Calculated properties

cubic Mn$_4$Se$_3$S (space group P$\bar{4}$3m), cell parameters taken from Mg$_4$Se$_3$S
functional: SevenNet-0 (machine-learned potential)
bulk modulus: 53 GPa

monoclinic WMoSSe$_3$ (space group Pm), uniaxial strain ∥ [010]: +0.8%
functional: r2SCAN+D3(BJ)
V/N: 20.0 Å³/atom

Co3NiAl6 (space group Amm2)
functional: HISS
D(E) averaged from about 0.2 eV below to about 0.2 eV above E$_F$: 0.104 states/eV per atom
spin polarization near E$_F$: 54.70 %
largest single-site spin moment (m$_{max}$): 1.491 μ_B

orthorhombic MgZrPd$_2$ (space group Cmmm)
functional: PET-OMAD-S (machine-learned potential)
bulk modulus: 96 GPa

hexagonal Y$_2$Ru$_6$Al$_3$B (space group P$\bar{6}$m2)
functional: DFT-PBEsol
D(E) averaged from about 0.4 eV below to about 0.4 eV above E$_F$: 1.050 states/eV per atom

orthorhombic InGaSSe (space group Pmn2$_1$), +1% equibiaxial strain in (001)
functional: GW (G0W0 from PBEsol)
calculated band gap: 2.22 eV

tetragonal Mo$_4$Al (space group I4/m)
functional: DFT-r2SCAN
elastic constant C$_{33}$: 389.3 GPa
elastic constant C$_{44}$: 124.4 GPa
Poisson's ratio (Voigt–Reuss–Hill average): 0.288
polycrystalline P-wave velocity: 6.606 km s⁻¹
v$_t$ (polycrystal): 3.607 km s⁻¹
Debye temperature Θ$_D$ from the average sound velocity: 481.1 K

NiAs-type AlAs
functional: AM05
V/N: 18.0 Å³/atom
measured: AlAs (F-43m): volume = 22.67 Å³/atom (diffraction)

CsCl-type RhHf
functional: DFT-r2SCAN
ρ$_{calc}$: 13.64 g/cm^3
average nearest-neighbor distance: 2.813 Å
lattice parameter a: 3.248 Å
⟨d$_{NN}$⟩ (Hf site, 8-fold coordination): 2.813 Å
measured: a = 3.227 Å (experimental value quoted from Pearson's Handbook)

VMnNi2 (space group I4/mmm)
functional: r2SCAN+rVV10
remark: doubtful
V/N: 11.5 Å³/atom

Ga2TeSe (space group P3m1), P3m1 order with 33% unlike pairs
functional: HSE06+D3
calculated band gap: 0.98 eV
measured: GaTe0.5Se0.5 (alloy, monoclinic, C2/m): band gap = 1.8 eV (nanostructure, photoluminescence)

HfZr2TiN4 (space group Pmmm)
functional: PBEsol+DMFT
calculated band gap: 0.00 eV